A sheet of γ-InSe (number of layers: 3) was studied in SCAN+rVV10, where its electron affinity equals 4.63 eV. Measurements on InSe (layered, R3m) find an electron affinity of 4.45 eV (few layers). The (010) surface of SrMg2O3 (space group Immm) (4.1 Å film) was studied in HISS+SOC, where its electron affinity equals 1.32 eV. A (0 0 1) slab of TeSe (space group P2<sub>1</sub>2<sub>1</sub>2<sub>1</sub>, No. 19) (thickness t = 5.6 Å) was studied in hybrid DFT (HSE06) (remark: doubtful: this k-mesh is coarse for a metal), where its electron affinity equals 3.37 eV. Within HSEsol, the (110) surface of TlInF3 (space group C2/m) (16.7 Å film) is found to have an electron affinity of 3.09 eV. Within HISS+SOC, the (010) surface of Sr2ZnPBi (space group P21/m) (6.7 Å film) is found to have an electron affinity of 2.85 eV. Within DFT (PBEsol), a (0 1 0) slab of Cd<sub>2</sub>SnO<sub>4</sub> (space group Pbam, No. 55) (thickness t = 9.9 Å) is found to have an electron affinity of 5.26 eV. A (0 0 1) slab of KGaSe<sub>2</sub> (space group C2/c, No. 15) (thickness t = 21.4 Å) was studied in DFT-LDA, where its electron affinity equals 3.24 eV. A (0 1 0) slab of SrCa<sub>4</sub>O<sub>5</sub> (space group C2/m, No. 12) (thickness t = 6.8 Å) was studied in r2SCAN+D3(BJ)-ATM, where its electron affinity equals 1.06 eV. Within DFT (r2SCAN), a (0 0 1) slab of Ca<sub>2</sub>NbN<sub>3</sub> (space group C2/c, No. 15) (thickness t = 10.5 Å) is found to have an electron affinity of 1.66 eV. A (1 0 0) slab of MgZnO<sub>2</sub> (space group P4/nmm, No. 129) (thickness t = 4.5 Å) was studied in HISS, where its electron affinity equals 3.34 eV. A (0 1 0) slab of CdZnSSe (space group Pm, No. 6) (thickness t = 18.1 Å) was studied in vdW-DF-cx, where its electron affinity equals 4.09 eV. Within hybrid DFT (HSE06), a sheet of AuPS<sub>2</sub> (remark: doubtful) is found to have an electron affinity of 3.65 eV. Within BEEF-vdW, a sheet of Hf2ZrSnS8 (space group C2/m) (3 layers) is found to have an electron affinity of 5.84 eV. Within hybrid DFT (HSE06), Te substituting for Se (site 1 of 3) in a sheet of GaSe (1 in 18) is found to have an electron affinity of 3.29 eV. A (1 0 0) slab of Ca<sub>2</sub>PtO<sub>4</sub> (space group Pbam, No. 55) (thickness t = 8.6 Å) was studied in SCAN+rVV10, where its electron affinity equals 3.88 eV. The (100) surface of InGaNSb (space group Pmn21) (7.6 Å film) was studied in hybrid DFT (HSE06), where its electron affinity equals 3.85 eV.